[vdW-DF-C09] Lu4Ir2AgAuC2 (I4/mmm): DOS within ~0.2 eV of E_F = 0.275 states/eV per atom
[PBEsol] zincblende cadmium selenide (F-43m), ε_biax = -1% in the (110) plane: calculated energy band gap = 0.46 eV [measured: unstrained CdSe (sphalerite, F-43m): band gap 1.7 eV (300 K, direct)]
[PBEsol] AuPbBi (P3m1), using the AuSnBi cell parameters: ⟨d_NN⟩ = 2.813 Å, avg. NN distance at the Pb site (3 neighbors) = 2.836 Å
[r²SCAN] Cs2PbI2At2 (I4/mmm), at p = 1.5 GPa (remark: without LO-TO splitting): highest-frequency Γ mode without LO–TO splitting = 113 1/cm
[GW (G0W0 from PBEsol)] β-cristobalite silica (I-42d), under +3% shear between [110] and [001]: calculated E_g^dir = 8.804 eV [measured: unstrained SiO2 (P42/mnm): optical gap 8.75 eV (single crystal, 290 K, optical absorption threshold)]
[rVV10] V3S5Se (P3m1): net spin moment = 0.29 μB per atom
[PET-OMat-S (machine-learned potential)] CdZnTe2 (Pmm2), ε_biax = -2% in the (001) plane (remark: without LO-TO splitting): highest-frequency Γ mode without LO–TO splitting = 187 1/cm
[EAM (force field)] Ta2Pd (P4/nmm) (remark: without LO-TO splitting): highest-frequency Γ mode without LO–TO splitting = 158 1/cm